Calculated properties

Within DFT (PBEsol), LuYO3 (P21/m) is found to have a m_e* of 0.54 mₑ.
Within DFT (r2SCAN), Gd2Co2Si3Ge3 (C2) is found to have a computed energy gap of 0.0 eV.
tetragonal manganese diantimonide (MnSb2) (No. 140) was studied in DFT (PBEsol), where its single-crystal elastic constant C33 equals 141.8 GPa, its single-crystal elastic constant C44 equals 16.78 GPa, its largest on-site spin moment equals 2.789 Bohr magnetons, its polycrystalline Poisson's ratio ν (Hill average) equals 0.306, its speed of sound (longitudinal, polycrystalline) equals 3.663 km/s and its transverse sound velocity v_t of the polycrystalline aggregate equals 1.936 km/s. When MnSb2 (Pnnm) is measured, the ordered moment is 2.7 μB (for Mn, 4 K, powder neutron diffraction).
orthorhombic SbNO (No. 24) was studied in DFT (PBEsol) (remark: doubtful: differences from other cells or methods may come from unequal k-meshes, smearings or other settings), where its average Grüneisen parameter at 300 K equals 0.043.